Computed values

WGa2 [Cmcm]; HSE12s; volume: 15.0 Å³/atom
HgPb3S2Te2 [Cm]; PBEsol; highest zone-centre vibration of the computed cell: 236.3 cm⁻¹
FrBa2F5 [I4/mmm]; r²SCAN (remark: without LO-TO splitting); highest zone-center phonon: 319 cm-1
ordered Ga0.6Al0.4P0.4Sb0.6 [R3m]; DD-RSH-CAM+SOC; calculated smallest direct gap: 0.514 eV
Al7PSb6 [I-4m2]; PBEsol (remark: without LO-TO splitting); highest zone-center phonon: 371 cm-1
AlB2-type niobium diboride [P6/mmm], +1.6% biaxial strain in the (10-10) plane, other dimensions held; HSE06; lowest optical phonon at the zone centre (negative if imaginary): 396.1 cm⁻¹
Ti5Mn3Ge4 [C2/m]; PBEsol; mean distance from Mn to its 9 nearest neighbours: 2.567 Å; mean distance from Ti to its 9 nearest neighbours: 2.724 Å
YRu [P63/mmc]; MACE-MPA-0 (machine-learned potential); elastic constant C44: 28.51 GPa; Poisson's ratio (Hill average): 0.328; longitudinal speed of sound in a polycrystal: 4.433 km/s; transverse speed of sound in a polycrystal: 2.243 km/s; elastic Debye temperature: 260.6 K
CsHF2 (cesium bifluoride) [R-3m]; vdW-DF; electron effective mass: 0.52 m_e
MnNi7 [Fm-3m]; MEAM (force field); lowest optical phonon at the zone centre (negative if imaginary): 155.7 cm⁻¹
Mg5CdO6 [P2/m]; PBEsol; volume: 10.0 Å³/atom
ordered Sn0.25Ge0.75Se [P3m1]; LDA (remark: doubtful: the gap is so narrow that the bands may be crossed or inverted); calculated smallest direct gap: 0.928 eV
BaSrAgBi [F-43m], at 2 GPa; PET-OMat-S (machine-learned potential); volume: 33.7 Å³/atom
BiSeBr [P21/m]; evGW0@r2SCAN; calculated smallest direct gap: 2.650 eV [expt.: BiSeBr (Pnma): smallest direct gap 1.54 eV (film, room-temperature photoluminescence peak)]
Sc2Se [P6_3mc]; r2SCAN+D3(BJ)-ATM; volume: 22.3 Å³/atom
BeCuF4 [P2_1/c]; PBEsol; bulk modulus: 80 GPa
Ag3PS2Te2 [C2]; LDA; calculated smallest direct gap: 0.662 eV
AgLiZnTe2 [P3m1], on the lattice of NaLiZnTe2; HSE06; calculated smallest direct gap: 1.445 eV
ordered Sr0.5Ca0.5LiSn [P-3m1]; r²SCAN (remark: without LO-TO splitting); highest zone-center phonon: 344 cm-1
Cs2HgSiSe4 [I-42m]; HISS (remark: doubtful); hole mass (harmonic mean over directions): 0.869 m_e
BeSe [P42/mnm], -1% uniaxial strain along [001]; PBEsol; calculated smallest direct gap: 3.386 eV [expt.: unstrained BeSe (zincblende, F-43m): smallest direct gap 5.5 eV (direct gap at zone centre)]
ordered Cs0.5K0.5CdAs0.75P0.25 [Cm]; r²SCAN; density: 4.553 g/cm³; mean distance to the nearest neighbour: 2.972 Å; lattice constant a: 22.99 Å; lattice constant b: 4.524 Å; lattice constant c: 7.829 Å; β of the conventional cell: 109.9 °
SnPt2S2Se4 [C2/m]; LDA (remark: doubtful: it includes the strain energy of another functional's geometry); formation energy: -0.45 eV/atom
GeCu2O4 [C2/c], +1.2% uniaxial strain along [100]; LDA; magnetic moment: 0.00 μB/atom
ZrNbRu2 [P4/mmm]; optB86b-vdW; density of states within about 0.2 eV of the Fermi level: 0.927 states/eV per atom; mean Fermi velocity: 3.233 10⁵ m/s
VAu4 [I4/m]; BEEF-vdW (remark: not the ground state); volume: 17.9 Å³/atom
K2Ca2AsP [P-4m2]; PET-OMat-S (machine-learned potential); shear modulus (Hill average): 10.20 GPa; Young's modulus (Hill average): 27.40 GPa; elastic constant C11: 42.05 GPa; elastic constant C12: 30.21 GPa; elastic constant C13: 14.76 GPa; elastic constant C33: 57.69 GPa
Sc2InN3 [P-3m1], -3.6% biaxial strain in the (0001) plane; TM; energy relative to the unstrained cell: 48.57 meV/atom; mean in-plane stress, positive in tension: -18.52 GPa
ReNi2 [Cmcm]; r²SCAN; volume: 11.8 Å³/atom
SnSi7C8 [F-43m]; PBEsol; lowest optical phonon at the zone centre (negative if imaginary): 161.1 cm⁻¹; mean electronic relative permittivity: 7.572; mean lattice thermal conductivity at 300 K: 149.6 W/(m K); mean lattice thermal conductivity at 300 K with a single isotope of each element: 188.1 W/(m K); long-wavelength refractive index (mean over directions): 2.752; birefringence (extraordinary less ordinary index): 0.000
YGe3 [Cmcm]; HSE03; density of states within about 0.2 eV of the Fermi level: 0.270 states/eV per atom
HfPtSe3Te [P3m1], -0.75% biaxial strain in the (0001) plane; optB88-vdW (remark: doubtful: the gap is so narrow that the bands may be crossed or inverted); calculated band gap: 0.08 eV